Cd2HgSnS4 (Pmm2)
functional: HSE
volume: 27.6 Å³ per atom

SrPtSi3 (I4mm)
functional: HSE
volume: 18.4 Å³ per atom

CsO4I (I4_1/amd)
functional: HSE
volume: 23.3 Å³ per atom
experiment: CsO4I (Pnma): volume 21.20 Å³/atom (diffraction)

K2CaMgF6 (Fm-3m)
functional: GGA-PBEsol
volume: 14.7 Å³ per atom

GaAl2Ge (R3m)
functional: PET-OMat-S (machine-learned potential)
volume: 19.5 Å³ per atom

In3N2P (P31m)
functional: PET-OMat-S (machine-learned potential)
volume: 19.2 Å³ per atom

WMnCoGa (I4/mmm)
functional: SG4
volume: 12.3 Å³ per atom

CZSiS (Pmn2_1), +1.5% strain applied along the [001] axis
functional: AM05
volume: 17.8 Å³ per atom
experiment: unstrained Cu2ZnSiS4 (Pmn21): volume 18.26 Å³/atom (296 K, diffraction)